First-principles data

triclinic zinc molybdate by BLYP → lattice parameter along the a axis 7.147 Å, b-axis lattice constant 8.610 Å, c 10.170 Å, lattice angle α 99.84 °, angle between the a and c axes 105.84 °, lattice angle γ 102.39 °
Dy2Ba3P4S16 (Pbcn), r2SCAN-optimized structure by HSE06 hybrid DFT (remark: 4f levels left out) → calculated bandgap 3.4 eV
Sn2RbBr5 (I4/mcm), at the r2SCAN+rVV10 geometry by r2SCANh → calculated bandgap 3.1 eV; vs experimental value: optical gap 3.08 eV (powder, 295 K, diffuse reflectance)
SnCs2P2Se6 (P21/c) by HSE06 hybrid DFT → lattice parameter along the a axis 10.053 Å, b-axis lattice constant 13.355 Å, c 11.638 Å, angle between the a and c axes 94.68 °
EuTiO3 (Pm-3m) by DFT-LDA → lattice parameter along the a axis 3.839 Å; vs experimental value: a = 3.897 Å (perovskite type)
Ag2Sc (I4/mmm) by revPBE+D3 → mean atomic volume 18 Å³/atom
ilmenite-type magnesium titanate, r2SCAN-optimized structure by RPA (remark: from hcp Ti) → ΔH_f -3.2 eV/atom; vs experimental value: formation enthalpy -3.26 eV/atom (298 K, Kubaschewski's thermochemical tables)
Li2MoO3(TeO3) (P21/c) by DFT (PBE) → mean atomic volume 13 Å³/atom; vs experimental value: volume 12.17 Å³/atom (293 K, diffraction)
ErPt2 (Fd-3m) by optB88-vdW → mean atomic volume 19 Å³/atom; vs experimental value: volume 18.11 Å³/atom (diffraction)
CuSO4·5H2O (P-1) by AM05 → lattice parameter along the a axis 5.913 Å, b-axis lattice constant 5.991 Å, c 11.356 Å, lattice angle α 79.03 °, angle between the a and c axes 81.80 °, lattice angle γ 74.83 °; vs experimental value: a = 5.968, b = 6.096, c = 10.637 Å (single crystal, 100 K, single-crystal X-ray diffraction, on the paper's own axes)
hexagonal close-packed zirconium by BEEF-vdW → stiffness matrix element C33 167 GPa, stiffness matrix element C44 27.7 GPa, stiffness matrix element C66 44.0 GPa; vs experimental value: C33 165 GPa (hcp, single crystal), C44 33.4 GPa (hexagonal, single crystal, 298 K), C66 35.3 GPa (α, single crystal, 298 K)
Ag2KSbS4 (I-42m) by r2SCAN+rVV10 → ΔH_f -0.5 eV/atom
Al2NiY (Cmcm) by r2SCAN meta-GGA → ΔH_f -0.7 eV/atom
cadmium chloride (R-3m) by PBE+D3 → lattice parameter along the a axis 3.856 Å, c 17.578 Å; vs experimental value: a = 3.854 Å (CdCl2 type)
BiPdGd (F-43m) by HSE06, corrected for spin-orbit coupling → ΔH_f -1.1 eV/atom
boron subphosphide (R-3m) by optB86b-vdW → ΔH_f -0.3 eV/atom; vs experimental value: formation enthalpy -129.7 kJ/mol (298 K, from white phosphorus; uncertainty up to 25 kcal/mol; assumed Debye temperature used, vapour equilibrium)